DFT results

WS3 [Pm-3m, #221], (001) plane strained biaxially by +4.5%, remaining dimensions unchanged
functional: r2SCAN
computed band gap: 0.00 eV

Cr3AlN [Pm-3m, #221]
functional: MACE-MPA-0 (machine-learned potential)
remark: without LO-TO splitting
ω_max(Γ): 580 cm^-1

RuGe [P63/mmc, #194]
functional: LAK
E_f: 0.16 eV atom⁻¹

HfSi3C4 [R3m, #160], in the unit cell of TiSi3C4
functional: r²SCAN+rVV10
computed direct band gap: 1.709 eV

MgMnGe [P4/nmm, #129], -0.75% uniaxial strain parallel to [001]
functional: PBE
avg. transverse strain ε_T: 0.168 %

SnSi5C6 [P3m1, #156], +1% uniaxial strain parallel to [0001]
functional: PBE
average volume per atom: 11.5 Å^3/atom

Sr2GeMnO6 [P-3m1, #164]
functional: PBEsol
remark: not the ground state
E_f: -2.27 eV atom⁻¹

GeSi2 [Imm2, #44]
functional: HSE06@PBE
computed band gap: 1.06 eV

cubic CsPbF3 [Pm-3m]
functional: PBE
computed direct band gap: 2.956 eV

MgSiN2 [R3m, #160]
functional: GW (G₀W₀@PBE)
computed band gap: 3.01 eV
experimental value: MgSiN2 (wurtzite-type superstructure, orthorhombic, Pna21): band gap 5.6 eV (powder, X-ray absorption and emission spectroscopy)

rhombohedral perovskite GaLaO3, (0001) biaxial strain, ε = +1.2%
functional: PBE
computed band gap: 3.14 eV
experimental value: unstrained GaLaO3 (orthorhombic perovskite, Pnma): band gap 4.4 eV

NbTi3O8 [C222, #21]
functional: PBE
lattice constant a: 5.466 Å
b: 9.725 Å
unit cell dimension c: 5.467 Å
ρ_calc: 4.166 g cm⁻³
mean nearest-neighbor separation: 1.969 Å
minimum first-shell coordination distance d_min of O: 1.947 Å

In2AlSb2As [P3m1, #156], (0001) biaxial strain, ε = -1.2%
functional: PET-MAD-S 1.6 (machine-learned potential)
remark: without LO-TO splitting
ω_max(Γ): 349 cm^-1

Co6MoSi6 [P6/mmm, #191]
functional: PBE
lattice constant a: 4.830 Å
unit cell dimension c: 7.483 Å
ρ_calc: 6.790 g cm⁻³
mean nearest-neighbor separation: 2.363 Å

Pt3PdSi2 [Amm2]
functional: LDA
mean density of states in a window of roughly ±0.4 eV centred on E_F: 0.185 states/eV per atom

PdCo2Ni [Pmm2, #25]
functional: r2SCAN
magnetization M: 1.22 μB/atom

Ti4VCN4 [Immm, #71], (001) biaxial strain, ε = -1%
functional: r2SCAN
lattice constant a: 2.961 Å
b: 4.173 Å
unit cell dimension c: 15.08 Å
ρ_calc: 5.533 g cm⁻³
mean nearest-neighbor separation: 2.087 Å
minimum first-shell coordination distance d_min of Ti: 2.087 Å

K2Be2AsP [P-6m2, #187]
functional: PBE
CBM effective mass: 0.42 m0

ThC12 [Fm-3m]
functional: PBEsol
average volume per atom: 7.3 Å^3/atom

VCrI6, 2D sheet
functional: PBEsol
maximum local spin moment: 2.981 μB

MnBi2Se4 [R-3m]
functional: LDA
magnetization M: 0.71 μB/atom

rutile NiF2 [P42/mnm], +1.6% biaxial strain in the (001) plane, other dimensions held
functional: HSE06
computed band gap: 5.92 eV
experimental value: unstrained NiF2 (P42/mnm): band gap 9.0 eV

Mg2SnSiN4 [I-4, #82], +0.75% uniaxial strain parallel to [100]
functional: LDA
energy difference ΔE with respect to the unstrained lattice: 0.271 meV/atom
uniaxial stress (tension positive): 1.048 GPa

Sn8S7Se [Fmm2, #42]
functional: r²SCAN+rVV10
remark: doubtful: it includes the strain energy of another functional's geometry
E_f: -0.53 eV atom⁻¹

ScInGa2S6 [P-3m1, #164]
functional: SevenNet-l3i5 (machine-learned potential)
elastic stiffness c44: 35.06 GPa
polycrystalline Poisson's ratio ν (Hill average): 0.367
longitudinal sound speed in the polycrystalline material: 5.200 km s⁻¹
transverse sound velocity v_t of the polycrystalline aggregate: 2.380 km s⁻¹
elastic-constant Debye temperature T_D: 287.8 K

omega-Nb [P6/mmm, #191]
functional: PBE
average electron speed at the Fermi level: 4.485 10⁵ m/s
elastic stiffness c11: 253.6 GPa
elastic stiffness c12: 141.6 GPa
elastic stiffness c13: 88.17 GPa
elastic stiffness c33: 362.5 GPa
elastic stiffness c44: -5.80 GPa

ZrTi3O8 [C222, #21], (010) biaxial strain, ε = -1.5%
functional: PBEsol
computed direct band gap: 2.381 eV

GdYAl4 [F-43m]
functional: PBE
ρ_calc: 4.786 g cm⁻³
mean nearest-neighbor separation: 2.950 Å
lattice constant a: 7.891 Å
⟨d⟩ from the Gd site to its 16 NNs: 3.308 Å

HgCd7S6Te2 [P3m1, #156], (0001) biaxial strain, ε = +2%
functional: PBEsol
strain component in the direction normal to (0001): -1.721 %

zinc-blende InSb [F-43m]
functional: vdW-DF2
average volume per atom: 40.8 Å^3/atom
experimental value: volume 33.85 Å³/atom (diffraction)

Re2Te3S, 2D sheet
functional: LDA
mean density of states in a window of roughly ±0.2 eV centred on E_F: 0.236 states/eV per atom

LiAuClI [Pmm2, #25]
functional: PBE+D3(BJ)
CBM effective mass: 0.28 m0